Simulation summary

In the lab, Fe2O3 (R-3c) at ambient pressure shows an ordered moment of 4.22 μB (for Fe). Within DFT-HSE06, hematite (iron(III) oxide) (pressure: 2.5 GPa) (remark: doubtful: the result may owe much to the strain of another method's geometry) is found to have a largest atomic spin magnetic moment of 1.011 Bohr magnetons.
Within DFT-PBEsol, A15 V3Sn in Pm-3n, #223 ((111) plane strained biaxially by -0.5%) (remark: doubtful: the average over energy may be far from the value at the Fermi level itself, and can even change the other way) is found to have a DOS within ~0.2 eV of E_F of 1.594 states/eV per atom.
Ag2SbGaTe4 in C2, #5 was studied in DFT-r2SCAN (remark: doubtful), where its conduction-band effective mass equals 0.34 m₀.
Within HLE16, BN in P-6m2 (+2% uniaxial strain along [1-100]) (remark: doubtful) is found to have a conduction-band effective mass of 1.41 m₀.
AuInS2 in P4_2/m, #84 ((001) plane strained biaxially by -0.5%) was studied in LAK, where its computed smallest direct gap equals 3.596 eV.
C6H4F8N2O6 in P-1 was studied in HSE06+BSE, where its E_b (lowest direct exciton) equals 5.321 eV and its spectral position of the lowest-energy bright exciton equals 3.858 eV.
La4Ag2InGa in R-3m was studied in PET-OMat-S (machine-learned potential), where its bulk modulus K equals 47 GPa.
WMo3N4 in C2/m, #12 (-2% uniaxial deformation along [001]) was studied in DFT-r2SCAN, where its length of lattice vector a equals 12.43 Å, its lattice parameter b equals 2.867 Å, its unit cell dimension c equals 4.851 Å, its ρ equals 11.01 g/cm³, its avg. NN distance r_NN equals 2.158 Å and its d_min(N–first shell) equals 2.151 Å.
A two-dimensional crystal of NpSeO5 was studied in DFT-r2SCAN, where its magnetic moment per atom equals 0.14 μB/atom.
Within DFT-r2SCAN, MgAg2SnS4 in I-42m, #121 is found to have a ρ of 4.244 g/cm³, an avg. NN distance r_NN of 2.457 Å, a length of lattice vector a of 5.651 Å, a unit cell dimension c of 11.94 Å and an average Ag-site bond length (4 nearest neighbors) of 2.547 Å.
In6GaBi in P4/mmm, #123 ((100) plane strained biaxially by +3%) was studied in DFT-PBEsol (remark: doubtful), where its strain-induced change in total energy equals 5.376 meV/atom.
Within DFT-r2SCAN, Ta3Rh5 in Cmmm, #65 ((010) plane strained biaxially by +2.4%) is found to have a mean atomic volume of 15.6 A^3/atom.
Within HSE06+D3(BJ), C6H12AgN2O8 in P-1 is found to have a DOS within ~0.4 eV of E_F of 0.097 states/eV per atom.
Within DFT-r2SCAN, Ti2PSb in P6_3/mmc, #194 (+2% uniaxial deformation along [11-20]) is found to have a unit cell dimension c of 12.47 Å, a ρ of 5.668 g/cm³, an avg. NN distance r_NN of 2.541 Å, a d_min(Sb–first shell) of 2.813 Å, a longest Sb–neighbour distance in the first coordination sphere of 2.826 Å and an average Poisson strain of -0.537 %.
Within HISS, Fe5Pd in P-3m1, #164 is found to have a largest atomic spin magnetic moment of 3.303 Bohr magnetons.
Within PET-OMat-S (machine-learned potential), Sc4SnSe3 in Cmmm, #65 is found to have a G_VRH of 37.36 GPa, a Young's modulus E in the Hill approximation of 95.52 GPa, a Poisson's ratio from the Hill-averaged bulk and shear moduli of 0.278, a longitudinal sound velocity v_l (polycrystalline) of 4.893 km/s, a transverse wave speed c_T in a polycrystalline solid of 2.712 km/s and a θ_D from elastic constants of 321.6 K.